Simulation summary

Q: What does r²SCAN give for FeNi4W3O16 [C2]?
A: The largest spin moment on one atom is 2.520 μB.

Q: What does PBE give for VWO4 [Pmn21] (on the lattice of NbWO4) (remark: doubtful)?
A: The largest spin moment on one atom is 1.731 μB.

Task: estimate the PBEsol result for Au$_2$NiPt [P2/m] (on the lattice of PtPdAu2).
Answer: largest spin moment on one atom 0.382 μB

Task: estimate the revTPSS result for AgCrS$_2$ [R3m].
Answer: largest spin moment on one atom 2.889 μB
As measured, AgCrS2 (R3m) has an ordered moment of 2.66 μB (for Cr, at 1.5 K, by neutron diffraction, on a powder).